SnGe2Te3 in No. 8, biaxial ε∥ = -2%, (100) plane by r2SCAN meta-GGA → calculated band-gap energy 0.21 eV
Ti3WIrCu5 in No. 38, pressure: 8 GPa by BLYP → volume per atom 14.0 Å³ per atom
GeBi2Sb2Se7 in No. 156 by rVV10 → volume per atom 28.2 Å³ per atom
LuSbN2F2 in No. 115 by DFT (PBE) → mass density 7.790 g/cm3, mean NN distance 2.096 Å, unit-cell edge length a 3.655 Å, lattice parameter c 5.786 Å, average distance from the Sb site to its 4 nearest neighbors 2.130 Å
La2TiNiO6 in No. 225 by DFT-LDA → magnetic moment 0.20 Bohr magnetons per atom
Li2BiSbS4 in No. 51 by r2SCAN meta-GGA (remark: doubtful) → longest S bond length in the first coordination shell 2.942 Å
FeCo in No. 166, constrained to the FePd lattice by DFT (PBE) → magnetic moment 2.24 Bohr magnetons per atom; vs observed: unstrained FeCo (ordered CsCl type, Pm-3m): saturation moment per atom = 2.5 μB (298 K, atomically ordered, approximate value)
Pt2Pb7Sn in No. 8 by PET-OMAD-S (machine-learned potential) → bulk modulus 47 GPa
Ba2Fe3O5 in No. 10 by PBE+U → calculated band gap on the k-point mesh, which may exceed the true gap (0 if below 0.1 eV) 1.17 eV
tetragonal zircon BiVO4 in I41/amd, at 12 GPa by DFT (PBEsol) → volume per atom 13.1 Å³ per atom; vs observed: BiVO4 (I41/amd) at ambient pressure: volume = 14.63 Å³/atom (diffraction)
HfWZr2S8 in No. 12 by MACE-MPA-0 (machine-learned potential) → isotropic shear modulus μ (Hill approximation) 24.40 GPa, Hill-averaged Young's modulus 61.10 GPa, νH 0.252, polycrystalline longitudinal sound velocity 3.819 km s⁻¹, shear sound speed (polycrystalline) 2.199 km s⁻¹, θD from elastic constants 259.6 K
H2TaBiS6 in No. 146 by PBE+D3(BJ) → E_f -0.20 eV atom⁻¹
NaScZr2O6 in No. 25 by DFT (PBEsol) → mass density 4.167 g/cm3, mean NN distance 2.065 Å, unit-cell edge length a 4.004 Å, cell length b 8.236 Å, lattice parameter c 4.185 Å, average distance from the Sc site to its 8 nearest neighbors 2.536 Å
AuGaF4 in No. 65 by HSE06@PBE → calculated direct gap Eg,dir 1.856 eV
In4Al2N4AsP in No. 8, +3% axial strain in the [010] direction by DFT-LDA → E(ε) − E(0) 5.865 meV per atom, uniaxial normal stress (compression negative) 3.803 GPa
Ru5CoSi2Ge in No. 38 by DFT (PBEsol) → E_f -0.24 eV atom⁻¹
Sc2InN3 in No. 164 by HSE06 hybrid DFT → calculated band-gap energy 2.14 eV
BaSrTi2O6 in No. 99, -0.8% axial strain in the [110] direction by DFT (PBEsol) → average lateral strain 0.261 %
MoVSe4 in P-6m2, -2.25% biaxial strain in the (0001) plane by rSCAN → magnetic moment 0.17 Bohr magnetons per atom
Hg2Bi in No. 191 by PET-OMAD-S (machine-learned potential) (remark: doubtful: it relaxed to a cell whose proportions differ from the given one's by over 8%) → E_f 0.09 eV atom⁻¹
GaIn3N4 in Pm, +1% biaxial strain in the (001) plane by DFT (PBE) → volume per atom 15.1 Å³ per atom
MgZnO2 in Pmn21 by DFT (PBEsol) → longest Zn bond length in the first coordination shell 1.993 Å
HfNbN2 in No. 123 by DFT (PBE) → E_f -1.38 eV atom⁻¹
ZnCl2, sheet by DFT (PBE) → electron affinity 3.41 eV